{"formula": "coesite (SiO2)", "sg": "C2/c", "xc": "r²SCAN", "a-axis lattice constant [Å]": 7.149, "lattice parameter b [Å]": 12.40, "lattice parameter c [Å]": 7.137, "volumetric mass density [g/cm³]": 2.899, "mean distance to the closest neighbouring atom [Å]": 1.611, "lattice angle β of the conventional cell [deg]": 119.5, "experiment": "a = 7.146, b = 12.392, c = 7.178 Å (single crystal, single-crystal X-ray diffraction, on the paper's own axes), density 2270 kg/m³ (α tridymite)"}
{"formula": "D022 Pd3In", "case": "Lu on the Pd site (site 1 of 2), on 1 of 24 sublattice sites", "xc": "PBEsol", "a-axis lattice constant [Å]": 4.106, "lattice parameter c [Å]": 7.543, "average of the 12 shortest interatomic distances from the doping site [Å]": 2.860, "relative change in volume per atom [%]": 1.594}
{"formula": "Sb1 Te1", "sg": "P-3m1", "case": "I on the Te site (site 2 of 3), on 1 of 24 sublattice sites", "xc": "rev-vdW-DF2", "a-axis lattice constant [Å]": 4.365, "lattice parameter c [Å]": 23.60, "average of the 6 shortest interatomic distances from the doping site [Å]": 3.297, "relative change in volume per atom [%]": 0.424}
{"formula": "Zr4C2SbS", "sg": "P-6m2", "xc": "r²SCAN", "a-axis lattice constant [Å]": 3.439, "lattice parameter c [Å]": 13.10}
{"formula": "ordered SnS1.5Se0.5", "sg": "P3m1", "case": "Bi on the Se site (site 2 of 2), x_Bi = 25%", "xc": "r²SCAN+D3(BJ)", "a-axis lattice constant [Å]": 3.691, "lattice parameter c [Å]": 24.47, "average of the 3 shortest interatomic distances from the doping site [Å]": 3.233, "relative change in volume per atom [%]": 1.014}
{"formula": "ordered Si0.5Ge0.25Sn0.25", "sg": "P-4m2", "case": "P on the Sn site, on 1 of 8 sublattice sites", "xc": "PBEsol", "a-axis lattice constant [Å]": 4.045, "lattice parameter c [Å]": 5.742, "average of the 4 shortest interatomic distances from the doping site [Å]": 2.351, "relative change in volume per atom [%]": -2.213}
{"formula": "Mo6 Ni1 Pt1", "sg": "P4/mmm", "case": "vanadium on the Mo site (next to 8 Mo and 4 Ni), on 1 of 24 sublattice sites", "xc": "r²SCAN", "a-axis lattice constant [Å]": 3.910, "lattice parameter c [Å]": 7.726, "average of the 12 shortest interatomic distances from the doping site [Å]": 2.705, "relative change in volume per atom [%]": -0.455}
{"formula": "Ag2 S6 Sb1 V3", "sg": "P31m", "case": "P on the S site (3-fold site), on 1 of 18 sublattice sites", "xc": "r²SCAN", "a-axis lattice constant [Å]": 5.488, "lattice parameter c [Å]": 8.105, "average of the 3 shortest interatomic distances from the doping site [Å]": 2.345, "relative change in volume per atom [%]": 0.107}
{"formula": "Sn1 Ti2", "sg": "P63/mmc", "case": "Bi on the Sn site, on 1 of 12 sublattice sites", "xc": "r²SCAN", "a-axis lattice constant [Å]": 4.741, "lattice parameter c [Å]": 5.622, "average of the 11 shortest interatomic distances from the doping site [Å]": 2.962, "relative change in volume per atom [%]": 0.515}
{"formula": "Pt9 Sc2 Y1", "sg": "P4/mmm", "xc": "r²SCAN", "a-axis lattice constant [Å]": 4.022, "lattice parameter c [Å]": 12.04}
{"formula": "Rh1 S3 Sb1", "case": "Sn on the Rh site in a sheet, on 1 of 8 sublattice sites", "xc": "r²SCAN", "a-axis lattice constant [Å]": 3.669, "lattice parameter b [Å]": 6.430, "separation of the outermost nuclei along the surface normal [Å]": 6.394, "average of the 6 shortest interatomic distances from the doping site [Å]": 2.711, "per-atom area change ΔA/A0 [%]": 1.713}
{"formula": "F5 Li2 Mo1 O1", "sg": "Cm", "xc": "r²SCAN", "a-axis lattice constant [Å]": 4.893, "lattice parameter b [Å]": 8.581, "lattice parameter c [Å]": 4.520}
{"formula": "Hf2 Ir1 Mn1", "sg": "Fm-3m", "case": "Co on the Ir site, on 1 of 8 sublattice sites", "xc": "PBEsol", "a-axis lattice constant [Å]": 6.347, "average of the 8 shortest interatomic distances from the doping site [Å]": 2.711, "relative change in volume per atom [%]": -0.743}
{"formula": "Mg4Zn3", "sg": "P6/mmm", "xc": "r²SCAN", "a-axis lattice constant [Å]": 5.142, "lattice parameter c [Å]": 5.581}
{"formula": "C14 YOs2", "sg": "P63/mmc", "case": "Ca on the Y site, x_Ca = 25%", "xc": "r²SCAN", "a-axis lattice constant [Å]": 5.271, "average of the 16 shortest interatomic distances from the doping site [Å]": 3.153, "relative change in volume per atom [%]": -0.246}
{"formula": "Ca3 Ge4 Pt2 Rh2", "sg": "C2/m", "xc": "r²SCAN", "a-axis lattice constant [Å]": 5.912, "lattice parameter b [Å]": 24.81, "lattice parameter c [Å]": 4.174}